Compound  Space group  Case  lab value  Theory  Result
Pd2IrTiSi4  Pm  (001) biaxial strain, ε = +2%  -  DFT-PBEsol  a-axis lattice constant 5.294 Å; length of lattice vector b 3.950 Å; length of lattice vector c 6.030 Å; density 8.180 g cm⁻³; mean nearest-neighbor separation 2.477 Å; minimum first-shell distance around Ti 2.541 Å
MnBaSb2  I4/mmm  -  a = 4.53, c = 24.34 Å (diffraction)  DFT-r2SCAN  a-axis lattice constant 4.477 Å; length of lattice vector c 24.75 Å; density 5.834 g cm⁻³; mean nearest-neighbor separation 3.070 Å; minimum first-shell distance around Mn 2.769 Å; distance from manganese to the furthest atom in its first coordination sphere 2.769 Å
YLa  R-3m  -  -  DFT-PBE  a-axis lattice constant 3.679 Å; length of lattice vector c 17.67 Å; density 5.480 g cm⁻³; mean nearest-neighbor separation 3.631 Å
Na2HCl  R-3m  -  -  DFT-PBE  a-axis lattice constant 3.775 Å; length of lattice vector c 18.51 Å; density 1.798 g cm⁻³; mean nearest-neighbor separation 2.623 Å; minimum first-shell distance around Na 2.573 Å; distance from sodium to the furthest atom in its first coordination sphere 2.775 Å
ordered KCl0.8I0.2  R-3m  -  -  DFT-PBEsol  a-axis lattice constant 4.515 Å; length of lattice vector c 55.63 Å; density 2.354 g cm⁻³; mean nearest-neighbor separation 3.175 Å; minimum first-shell distance around K 3.146 Å; distance from potassium to the furthest atom in its first coordination sphere 3.424 Å
SnGe2Si3N8  Pm  +3.6% biaxial strain in the (001) plane  -  DFT-PBEsol  a-axis lattice constant 8.176 Å; length of lattice vector b 3.158 Å; length of lattice vector c 7.880 Å; density 4.403 g cm⁻³; mean nearest-neighbor separation 1.795 Å; minimum first-shell distance around Si 1.746 Å
Hf2YLaO7  Imma  (100) biaxial strain, ε = -1%  -  DFT-PBEsol  a-axis lattice constant 7.507 Å; length of lattice vector b 7.376 Å; length of lattice vector c 10.45 Å; density 8.000 g cm⁻³; mean nearest-neighbor separation 2.108 Å; minimum first-shell distance around O 2.048 Å
ordered Sc0.75In0.25N  Cmmm  ε_[001] = -1%, uniaxial  -  DFT-PBE  a-axis lattice constant 6.419 Å; length of lattice vector b 9.193 Å; length of lattice vector c 3.198 Å; density 5.380 g cm⁻³; mean nearest-neighbor separation 2.248 Å; minimum first-shell distance around In 2.303 Å
ordered Ge1.5Sn1.5N4  R-3m  -  -  DFT-PBEsol  a-axis lattice constant 6.121 Å; length of lattice vector c 14.97 Å; density 7.037 g cm⁻³; mean nearest-neighbor separation 1.976 Å; minimum first-shell distance around N 1.877 Å; distance from nitrogen to the furthest atom in its first coordination sphere 2.161 Å
ordered Mg0.2Zn0.8O  I-4m2  -  -  DFT-r2SCAN  a-axis lattice constant 3.228 Å; length of lattice vector c 22.75 Å; density 5.127 g cm⁻³; mean nearest-neighbor separation 1.972 Å
NbRuCoAl  P4mm  +1% uniaxial strain along [001]  -  DFT-PBEsol  a-axis lattice constant 3.050 Å; length of lattice vector c 5.868 Å; density 8.517 g cm⁻³; mean nearest-neighbor separation 2.585 Å; minimum first-shell distance around Ru 2.610 Å; distance from ruthenium to the furthest atom in its first coordination sphere 3.050 Å
Si3NbSe8  Pm-3m  at 4.5 GPa  -  DFT-PBEsol  a-axis lattice constant 6.151 Å; density 5.773 g cm⁻³; mean nearest-neighbor separation 2.650 Å; mean Si-site bond distance (CN = 8) 2.670 Å
MoW2Si6  C222  ε_[100] = +0.8%, uniaxial  -  DFT-PBE  a-axis lattice constant 4.653 Å; length of lattice vector b 7.999 Å; length of lattice vector c 6.621 Å; density 8.518 g cm⁻³; mean nearest-neighbor separation 2.574 Å; minimum first-shell distance around Si 2.567 Å
Cu3AgO2  R-3m  -  -  DFT-PBEsol  a-axis lattice constant 5.602 Å; density 6.643 g cm⁻³; mean nearest-neighbor separation 1.887 Å
Sn8AuPd  C222  (001) biaxial strain, ε = +2%  -  DFT-PBEsol  a-axis lattice constant 6.594 Å; length of lattice vector b 11.73 Å; length of lattice vector c 6.387 Å; density 8.421 g cm⁻³; mean nearest-neighbor separation 2.808 Å; minimum first-shell distance around Pd 2.795 Å
AuPd  R-3m  -  -  DFT-PBE  a-axis lattice constant 2.881 Å; length of lattice vector c 13.98 Å; density 15.04 g cm⁻³; mean nearest-neighbor separation 2.863 Å; minimum first-shell distance around Pd 2.863 Å; distance from palladium to the furthest atom in its first coordination sphere 2.881 Å
MgSiO3  R32  -  MgSiO3 (enstatite (orthorhombic), Pbca): density 3.18 g/cm³ (293 K)  DFT-PBE  a-axis lattice constant 4.894 Å; length of lattice vector c 12.89 Å; density 3.743 g cm⁻³; mean nearest-neighbor separation 1.854 Å
NiTiSi2  P4/mmm  (001) biaxial strain, ε = -3%  -  DFT-PBEsol  a-axis lattice constant 3.662 Å; length of lattice vector c 3.590 Å; density 5.613 g cm⁻³; mean nearest-neighbor separation 2.564 Å; minimum first-shell distance around Ti 2.564 Å; distance from titanium to the furthest atom in its first coordination sphere 2.589 Å
WAsBr  P-6m2  -  -  rev-vdW-DF2  a-axis lattice constant 3.147 Å; length of lattice vector c 13.88 Å; density 9.448 g cm⁻³; mean nearest-neighbor separation 2.640 Å
cinnabar-type CdTe  P3121  -  CdTe (zincblende, F-43m): density 5.87 g/cm³  DFT-PBE  a-axis lattice constant 4.599 Å; length of lattice vector c 10.46 Å; density 6.240 g cm⁻³; mean nearest-neighbor separation 2.881 Å; minimum first-shell distance around Te 2.881 Å; distance from tellurium to the furthest atom in its first coordination sphere 2.891 Å
Ti2CN  P4/mmm  -  -  DFT-PBE  a-axis lattice constant 3.031 Å; length of lattice vector c 4.288 Å; density 5.132 g cm⁻³; mean nearest-neighbor separation 2.143 Å
AuLi2P  P63/mmc  (0001) biaxial strain, ε = +2.4%  -  DFT-PBEsol  a-axis lattice constant 4.333 Å; length of lattice vector c 7.670 Å; density 6.439 g cm⁻³; mean nearest-neighbor separation 2.520 Å; minimum first-shell distance around Au 2.502 Å; distance from gold to the furthest atom in its first coordination sphere 2.502 Å
Fe5Mn3  Cmm2  at 9 gigapascals  -  DFT-PBEsol  a-axis lattice constant 2.735 Å; length of lattice vector b 3.868 Å; length of lattice vector c 15.64 Å; density 8.913 g cm⁻³; mean nearest-neighbor separation 2.363 Å; minimum first-shell distance around Fe 2.368 Å
ordered Ge0.25Si0.75O2  Immm  ε_[010] = -3%, uniaxial  -  DFT-PBEsol  a-axis lattice constant 5.514 Å; length of lattice vector b 5.802 Å; length of lattice vector c 6.015 Å; density 4.915 g cm⁻³; mean nearest-neighbor separation 1.771 Å; minimum first-shell distance around Si 1.747 Å
SnZrGeSi3N8  R3m  -  -  DFT-r2SCAN  a-axis lattice constant 5.827 Å; length of lattice vector c 14.71 Å; density 5.513 g cm⁻³; mean nearest-neighbor separation 1.911 Å; minimum first-shell distance around Ge 1.869 Å; distance from germanium to the furthest atom in its first coordination sphere 1.869 Å
CuPt-ordered In0.5Ga0.5As  R3m  (0001) biaxial strain, ε = -1.5%  -  DFT-PBE  a-axis lattice constant 4.160 Å; length of lattice vector c 20.90 Å; density 5.318 g cm⁻³; mean nearest-neighbor separation 2.525 Å; minimum first-shell distance around In 2.608 Å; distance from indium to the furthest atom in its first coordination sphere 2.673 Å
alpha-HgS  -  -  a = 4.15, c = 9.51 Å (cinnabar), density 8.187 g/cm³ (α (cinnabar))  rev-vdW-DF2  a-axis lattice constant 4.186 Å; length of lattice vector c 9.546 Å; density 7.999 g cm⁻³; mean nearest-neighbor separation 2.421 Å
ordered GaTe0.5Se0.5  P-6m2  (0001) biaxial strain, ε = -3%  -  PBE+D3(BJ)  a-axis lattice constant 3.817 Å; length of lattice vector c 16.55 Å; density 5.503 g cm⁻³; mean nearest-neighbor separation 2.498 Å; minimum first-shell distance around Se 2.494 Å; distance from selenium to the furthest atom in its first coordination sphere 2.494 Å
Cr6Ca4O13  I-43m  -  -  PBE+U  a-axis lattice constant 9.183 Å
B6N5As  R32  at 4.5 gigapascals  -  rev-vdW-DF2  a-axis lattice constant 4.604 Å; length of lattice vector c 18.16 Å; density 3.134 g cm⁻³; mean nearest-neighbor separation 1.507 Å; minimum first-shell distance around As 1.815 Å; distance from arsenic to the furthest atom in its first coordination sphere 1.815 Å
geikielite (MgTiO3)  R-3  at 2.5 GPa  MgTiO3 (geikielite, ilmenite type, R-3) at ambient pressure: a = 5.054, c = 13.898 Å (299 K, X-ray diffraction); MgTiO3 (hexagonal, R-3) at ambient pressure: density 3.91 g/cm³  DFT-PBEsol  a-axis lattice constant 5.031 Å; length of lattice vector c 13.77 Å; density 3.968 g cm⁻³; mean nearest-neighbor separation 1.895 Å; minimum first-shell distance around Ti 1.861 Å; distance from titanium to the furthest atom in its first coordination sphere 2.086 Å
MnSiN2  Pna21  +2.4% biaxial strain in the (001) plane  MnSiN2 (Pna21): a = 5.271, b = 6.521, c = 5.071 Å (diffraction, on the paper's own axes); unstrained MnSiN2 (β-NaFeO2 type, Pna21): density 4.22 g/cm³ (directly measured, not X-ray)  DFT-PBEsol  a-axis lattice constant 5.285 Å; length of lattice vector b 6.485 Å; length of lattice vector c 4.986 Å; density 4.316 g cm⁻³; mean nearest-neighbor separation 1.833 Å; minimum first-shell distance around Mn 2.069 Å